{"compound": "Cd2HgZn3Se6", "space_group": "P3m1", "method": "MACE-MPA-0+D3(BJ) (machine-learned potential)", "K_0 [GPa]": 53}
{"compound": "cristobalite-type PNO", "space_group": "I2₁2₁2₁, #24", "method": "r2SCAN", "remark": "doubtful: two programs disagree under PBEsol", "average lattice thermal conductivity at 300 K [W/(m·K)]": 59.76, "directionally averaged lattice thermal conductivity at 300 K without isotope scattering [W/(m·K)]": 59.83}
{"compound": "Ni₅Pd intermetallic", "space_group": "R32, #155", "method": "EAM (force field)", "K_0 [GPa]": 156}
{"compound": "VCoGe (vanadium cobalt germanide)", "space_group": "P6₃/mmc, #194", "system": "-1.6% (0001) biaxial strain", "method": "HSE06", "mean atomic volume [A^3/atom]": 12}
{"compound": "AgCs₂GaF₆ (silver cesium gallium fluoride)", "space_group": "P-3m1, #164", "method": "HSE06", "calculated smallest valence-to-conduction band gap at the same k-point [eV]": 5.152}
{"compound": "Ir₂Bi₂SeS", "space_group": "P2₁, #4", "method": "r2SCAN+D3(BJ)", "formation energy per atom [eV/atom]": -0.4}
{"compound": "Al₂B₅N₆P", "space_group": "R3m, #160", "system": "+3% (0001) biaxial strain", "method": "GFN1-xTB (tight binding)", "mean atomic volume [A^3/atom]": 9}
{"compound": "ZrAuLi intermetallic", "space_group": "I4mm, #107", "method": "SevenNet-0 (machine-learned potential)", "remark": "doubtful: it relaxed to a cell whose proportions differ from the given one's by over 8%", "G_Hill [GPa]": 20.12, "VRH-averaged elastic modulus E [GPa]": 56.37, "C11 [GPa]": 105.2, "C12 [GPa]": 90.90, "C13 [GPa]": 83.57, "C33 [GPa]": 128.3}
{"compound": "Ba₂LiAuAs₂ (barium lithium gold arsenide)", "space_group": "P-6m2, #187", "system": "ε_biax = +2% in the (10-10) plane, all other strains zero", "method": "r2SCAN+rVV10", "calculated band-gap energy [eV]": 0.0}
{"compound": "LiNbPtHg intermetallic", "space_group": "F-43m, #216", "method": "r2SCAN", "formation energy per atom [eV/atom]": -0.3}
{"compound": "Cs₂KMoBrF₅", "space_group": "I4mm, #107", "system": "+1.5% (001) biaxial strain", "method": "LDA", "largest atomic spin magnetic moment [μ_B]": 2.515}
{"compound": "Mg₂CdZnO₄ (magnesium cadmium zinc oxide)", "space_group": "P-4m2, #115", "system": "P = 2 GPa", "method": "GW (G₀W₀@r2SCAN)", "calculated smallest valence-to-conduction band gap at the same k-point [eV]": 3.299}
{"compound": "Cd₂Ge₂P₃Sb", "space_group": "C2, #5", "method": "LDA", "orientationally averaged effective hole mass (harmonic average) [m₀]": 0.087}
{"compound": "titanium digermanide", "space_group": "I4/mmm, #139", "system": "at the lattice parameters of MoGe₂", "method": "MS2", "DOS near E_F (about ±0.2 eV) [states/eV per atom]": 0.825, "average Fermi velocity [10⁵ m/s]": 4.554}
{"compound": "Y₆WO₁₂ (yttrium tungsten oxide)", "space_group": "R-3, #148", "method": "PBEsol", "mean atomic volume [A^3/atom]": 13, "lab value": "volume 13.45 Å³/atom (diffraction)"}
{"compound": "Ta3Ag", "space_group": "Pm-3n", "method": "HSE06", "DOS near E_F (about ±0.2 eV) [states/eV per atom]": 1.275}